- MnPSe₃ (R-3), at 4 GPa: DFT (LDA) maximum atom-resolved spin moment 3.902 Bohr magnetons; vs measured: MnPSe3 (R-3): ordered moment = 4.67 μB (for Mn, give or take 0.15, at 15 K, by neutron total scattering, on a powder)
- cubic Sr₂NiWO₆ (Fm-3m): DFT-PBE maximum atom-resolved spin moment 1.730 Bohr magnetons; vs measured: Sr2NiWO6 (I4/m): ordered moment = 1.9 μB (for Ni, give or take 0.2, at 1.5 K, by neutron diffraction, on a powder)
- CaCoSi₂O₆ pyroxene: PBEsol+U maximum atom-resolved spin moment 2.656 Bohr magnetons; vs measured: ordered moment = 3.3 μB (for Co, neutron powder diffraction)
- LaNi₃Si₂ (Imma): DFT-PBE maximum atom-resolved spin moment 0.000 Bohr magnetons
- TiAlO₃ (R3c): DFT-HSE06 maximum atom-resolved spin moment 0.694 Bohr magnetons
- EuPtAl9 (P63/mmc): PBE+U maximum atom-resolved spin moment 6.740 Bohr magnetons
- cubic perovskite KNiF₃, +1.5% biaxial strain in the (001) plane: PBEsol+U (remark: not the ground state) maximum atom-resolved spin moment 1.802 Bohr magnetons, strain energy per atom 3.508 meV atom⁻¹, direction-averaged in-plane stress σip (positive for tension) 2.769 GPa; vs measured: unstrained KNiF3 (perovskite, Pm-3m): ordered moment = 2.2 μB (for Ni)
- CdCr₂S₄ thiospinel, spins ferromagnetic: vdW-DF-cx maximum atom-resolved spin moment 2.873 Bohr magnetons; vs measured: CdCr2S4 (normal cubic spinel, Fd-3m): ordered moment = 3 μB (single crystal, for Cr, 2 K, SQUID magnetometry)